{"compound": "alpha-NaS", "space_group": "P-62m", "method": "DFT-PBE", "calculated Eg (direct) [eV]": 1.648}
{"compound": "LaYO3", "space_group": "P3m1", "system": "uniaxially strained by +1% along [11-20]", "method": "revPBE", "calculated electronic band gap [eV]": 4.15}
{"compound": "GaSn", "space_group": "R-3m", "method": "DFT-PBE", "density of states within about 0.2 eV of the Fermi energy [states/eV per atom]": 0.472, "mean magnitude of the group velocity on the Fermi surface [10⁵ m/s]": 13.03, "E − E(Imm2) [meV per atom]": 8.08}
{"compound": "ScLuO3", "space_group": "R-3c", "method": "DFT-PBEsol", "V/N [Å³/atom]": 13.2}
{"compound": "AuInO2", "space_group": "P6_3/mmc", "method": "SevenNet-0 (machine-learned potential)", "ΔHf [eV/atom]": -1.02}
{"compound": "Cs2PdF6", "space_group": "Fm-3m", "method": "DFT-PBEsol", "remark": "doubtful", "hole eff. mass (directional harmonic avg.) [m_0]": 5.820}
{"compound": "InLiH2F2", "space_group": "R3m", "system": "at 4 GPa", "method": "optB88-vdW", "conduction-band effective mass [m_0]": 0.50}
{"compound": "AgAl3", "space_group": "Pm-3m", "method": "PET-MAD-S 1.6 (machine-learned potential)", "GH [GPa]": 35.86, "Young's modulus (Voigt–Reuss–Hill average) [GPa]": 95.59, "C11 [GPa]": 150.7, "C12 [GPa]": 67.50, "C44 [GPa]": 32.48, "Poisson's ratio from the Hill-averaged bulk and shear moduli": 0.333}
{"compound": "NbAs", "space_group": "I4_1md", "system": "+1% (001) biaxial strain", "method": "PET-OMAD-S (machine-learned potential)", "V/N [Å³/atom]": 17.4, "lab value": "unstrained NbAs (I41md): volume = 17.39 Å³/atom (diffraction)"}
{"compound": "hexagonal WSi2", "system": "-3.6% biaxial (0001) strain at constant perpendicular cell length", "method": "PET-OMat-S (machine-learned potential)", "lowest optical phonon frequency at Γ (imaginary shown as negative) [cm-1]": 152.8}
{"compound": "Na3YCl6", "space_group": "Fm-3m", "method": "DFT (r2SCAN)", "ρ_calc [g/cm^3]": 2.132, "average distance from each atom to its closest neighbor [Å]": 2.827, "lattice parameter a [Å]": 10.49, "smallest separation between any yttrium atom and another atom [Å]": 2.602}
{"compound": "MgZn", "space_group": "P-6m2", "system": "+1.5% (0001) biaxial strain", "method": "DFT (LDA)", "V/N [Å³/atom]": 17.4}
{"compound": "GaAl3N4", "space_group": "P3m1", "method": "PET-OMat-S+D3(BJ) (machine-learned potential)", "V/N [Å³/atom]": 10.7}
{"compound": "GaAl5P2Sb4", "space_group": "Cm", "method": "HSE06@PBE", "calculated electronic band gap [eV]": 1.06}
{"compound": "hexagonal PdTe", "method": "WC", "V/N [Å³/atom]": 21.1, "lab value": "volume = 21.17 Å³/atom (diffraction)"}
{"compound": "WMo", "space_group": "R-3m", "method": "DFT-PBE", "remark": "doubtful: it includes the strain energy of another functional's geometry", "ΔHf [eV/atom]": 0.40}
{"compound": "InBN2", "space_group": "P-6m2", "method": "DFT (LDA)", "lowest optical phonon frequency at Γ (imaginary shown as negative) [cm-1]": -290.2}
{"compound": "B3P2As", "space_group": "I-4m2", "method": "DFT (LDA)", "hole eff. mass (directional harmonic avg.) [m_0]": 0.265}
{"compound": "Ti4Co7Ge6", "space_group": "Im-3m", "system": "in the Zr4Co7Ge6 lattice", "method": "DFT-PBE", "density of states within about 0.4 eV of the Fermi energy [states/eV per atom]": 0.788}
{"compound": "RuCo2Si6", "space_group": "P-3m1", "method": "DFT (r2SCAN)", "density of states within about 0.2 eV of the Fermi energy [states/eV per atom]": 0.319}
{"compound": "Ga5SbSe4Te5", "space_group": "Cm", "method": "MACE-MPA-0 (machine-learned potential)", "remark": "doubtful: it relaxed to a cell whose proportions differ from the given one's by over 8%", "incompressibility [GPa]": 18}
{"compound": "CoNiCu2", "space_group": "P3m1", "system": "-2% (0001) biaxial strain", "method": "DFT-PBE", "lattice parameter a [Å]": 2.465, "unit-cell edge length c [Å]": 8.451, "ρ_calc [g/cm^3]": 9.141, "average distance from each atom to its closest neighbor [Å]": 2.463, "shortest Ni nearest-neighbour distance [Å]": 2.462, "largest Ni–ligand distance in the first coordination shell [Å]": 2.562}
{"compound": "In3Ga2Sb4As", "space_group": "Imm2", "method": "LAK", "calculated electronic band gap [eV]": 0.24}
{"compound": "cubic BaVO3", "method": "DFT-PBEsol", "V/N [Å³/atom]": 12.0}
{"compound": "ZrTa2Si6", "space_group": "C222", "system": "-1.6% biaxial strain in the (010) plane", "method": "DFT-PBE", "density of states within about 0.2 eV of the Fermi energy [states/eV per atom]": 0.218, "strain energy [meV per atom]": 10.98, "average in-plane stress (tensile positive) [GPa]": -7.354}
{"compound": "beta-NaFeO2-type LiInS2", "method": "DFT-PBEsol", "low-frequency dielectric constant": 8.0}
{"compound": "TiV2NbSi8", "space_group": "Pmm2", "method": "DFT (r2SCAN)", "calculated electronic band gap [eV]": 0.00}
{"compound": "PbZnS2", "space_group": "R-3m", "method": "MACE-MPA-0 (machine-learned potential)", "remark": "without LO-TO splitting", "highest Γ-point phonon frequency [cm-1]": 258}
{"compound": "Sr2HfRuO6", "space_group": "P4/mbm", "system": "+2% biaxial (001) strain at constant perpendicular cell length", "method": "DFT (r2SCAN)", "density of states within about 0.4 eV of the Fermi energy [states/eV per atom]": 0.417, "strain energy [meV per atom]": 11.90, "average in-plane stress (tensile positive) [GPa]": 7.296}
{"compound": "KZnF3", "space_group": "Pm-3m", "system": "in the KCdF3 lattice", "method": "DFT (r2SCAN)", "conduction-band effective mass [m_0]": 0.46}
{"compound": "TiNiSi4", "space_group": "Amm2", "method": "WC", "density of states within about 0.2 eV of the Fermi energy [states/eV per atom]": 0.542}
{"compound": "CaMgMn2Bi4", "space_group": "Pmm2", "method": "MACE-MPA-0 (machine-learned potential)", "V/N [Å³/atom]": 26.9}